Computed values

According to r2SCAN+rVV10, RuBaO2N [No. 123] has a largest atomic moment of 0.40 μB, a magnetisation of 0.00 T, a size of the spin polarisation at Fermi level of 0.0 % and a lead of parallel spins over the best other order of -6.2 meV per magnetic atom.
At the r2SCAN linear response level, NiFeCrO4 [Imma] (transition: Curie) shows a Curie-Weiss temperature by linear response of -644 K and a magnon bandwidth by linear response of 178 meV.
According to r2SCAN+U, ZrCoBr6 [No. 163] has a calculated least direct gap of 2.80 eV.
At the r²SCAN level, YLiTe2 [No. 62] shows a density of 5.02 g/cm³ and a cohesive energy of 4.08 eV/atom.
At the HSEsol level, Cd2YKTe4 [No. 12] shows a calculated least direct gap of 2.42 eV, a density of 5.08 g/cm³ and an energy above competing phases of 69 meV/atom.
At the r²SCAN level, GaCa2Li [No. 225] shows a density of 2.49 g/cm³, an energy above competing phases of -4 meV/atom, a cohesive energy of 2.45 eV/atom and a states at Fermi level of 0.55 per eV per atom.
At the HSEsol level, CuPS [No. 8] shows a volume of 18.2 Å³/atom.
According to r2SCAN+U, VCrFeO7 [No. 2] has a density of 3.27 g/cm³ and an energy above competing phases of -8 meV/atom.
At the r2SCAN+U level, VMn5O8 [No. 2] (remark: the magnetic order is undecided) shows a magnetic moment of 0.14 μB/atom.
At the r2SCAN+U level, Mn2TeO6 [P42/mnm] shows a spin polarisation of a current along its best direction of 0.0 %, a largest altermagnetic splitting of 0.00 eV, a mean altermagnetic splitting of 0.000 eV and a lead of the best altermagnetic order over the best other of -103.1 meV per magnetic atom.
According to r2SCAN+rVV10, InK2Cl4F [No. 123] has a density of 2.73 g/cm³, an energy above competing phases of -7 meV/atom and a cohesive energy of 3.49 eV/atom.
According to anisotropic Eliashberg theory in r2SCAN, ZnCa2Li [No. 225] has a superconducting temperature by anisotropic Eliashberg theory in r2SCAN of 0.1 K.
According to r2SCAN+rVV10, Mo5Te7Se3 [Cm] has a formation energy of -0.42 eV/atom.
According to HSE06, GaScLi2O4 [No. 119] has a calculated least direct gap of 5.81 eV.
According to HSE06, Bi3O4Cl [C2/c] has a calculated band gap of 3.61 eV. In the lab, it shows an optical gap of 2.79 eV (at an unstated temperature, on a powder).
At the r²SCAN level, VCrLiF6 [No. 163] shows a formation energy of -3.12 eV/atom.